Task: estimate the evGW0 from r2SCAN result for Na2TiO3 in C2/m.
Answer: minimum direct band gap (evGW0) 6.07 eV

Task: estimate the evGW0 from PBE result for Ba2PCl in R-3m.
Answer: minimum direct band gap (evGW0) 2.34 eV

Q: What does evGW0 from r2SCAN give for KLiSeO3 in Cc?
A: The minimum direct band gap (evGW0) is 8.46 eV.

Q: What does evGW0 from PBE give for Bi2OS2 in P4/nmm?
A: The minimum direct band gap (evGW0) is 1.27 eV.
Experiment gives it an optical gap of 0.99 eV (from a Tauc plot that assumes a direct transition, at an unstated temperature, by diffuse reflectance, on a powder).

Q: What does evGW0 from PBE give for NbW2HSe6 in Cm?
A: The minimum direct band gap (evGW0) is 1.27 eV.

Q: What does evGW0 from r2SCAN give for KNaLi12S7 in P-6?
A: The minimum direct band gap (evGW0) is 6.23 eV.

Task: estimate the evGW0 from r2SCAN result for TlLaCd3Se5 in P3m1.
Answer: minimum direct band gap (evGW0) 1.86 eV

Q: What does evGW0 from PBE give for Na2PtS2 in C2/m?
A: The minimum direct band gap (evGW0) is 3.18 eV.

Task: estimate the evGW0 from r2SCAN result for calcium hafnium oxide in R3c.
Answer: minimum direct band gap (evGW0) 7.42 eV

Task: estimate the evGW0 from r2SCAN result for Na2ZnBr4 in I-42m.
Answer: minimum direct band gap (evGW0) 7.12 eV

Q: What does evGW0 from PBE give for BSeBr in Cc?
A: The minimum direct band gap (evGW0) is 3.78 eV.